Computed values

At the PW91 level, Ag3Ni3Sn2 (space group R3m) shows a volume of 16.5 Å³ per atom.

At the PBEsol level, Ge2STe (space group P4/nmm) (at 3 GPa) shows a volume of 21.6 Å³ per atom.

According to Vashishta (force field), 19H-carborundum (space group P3m1) (+1% biaxial strain in the (10-10) plane) has a volume of 10.4 Å³ per atom. As measured, unstrained SiC (P3m1) has a volume of 10.34 Å³/atom (diffraction).

According to BKS (force field), α-quartz SiO2 (space group P3121) has a volume of 12.7 Å³ per atom. Measurements on it find a volume of 12.58 Å³/atom (298 K, diffraction).

According to PBE+D3(BJ), trigonal tellurium has a volume of 32.1 Å³ per atom. Experiment gives Te (P3221) a volume of 33.94 Å³/atom (diffraction).

At the PBE level, Ir₅Rh (space group Pmm2) shows a volume of 14.5 Å³ per atom.

According to GFN1-xTB (tight binding), type-VIII clathrate elemental silicon has a volume of 24.2 Å³ per atom. Measurements on Si (Fd-3m) find a volume of 20.02 Å³/atom (298 K, diffraction).

At the PET-OMAD-S (machine-learned potential) level, Pb₂ZnS₂Te (space group I4mm) shows a volume of 27.5 Å³ per atom.

At the PBEsol level, GeS (germanium(II) sulfide) (space group R3m) (-2% uniaxial strain along [0001]) shows a volume of 19.1 Å³ per atom. As measured, unstrained GeS (Pnma) has a volume of 20.48 Å³/atom (diffraction).

At the PET-OMat-S (machine-learned potential) level, AlTaO4 (space group Cmc21) (+1.5% biaxial strain in the (001) plane) shows a volume of 12.4 Å³ per atom. In experiments on unstrained AlTaO4 (C2/m), the volume is 11.73 Å³/atom (diffraction).

According to r2SCAN, rock-salt YSb (space group Fm-3m) has a volume of 30.0 Å³ per atom. As measured, YSb (Fm-3m) has a volume of 29.28 Å³/atom (diffraction).

At the SevenNet-l3i5+D3(BJ) (machine-learned potential) level, ordered In₀.₂₅Ga₀.₇₅Se₀.₇₅S₀.₂₅ (space group P3m1) (-2.4% biaxial strain in the (0001) plane) shows a volume of 24.3 Å³ per atom.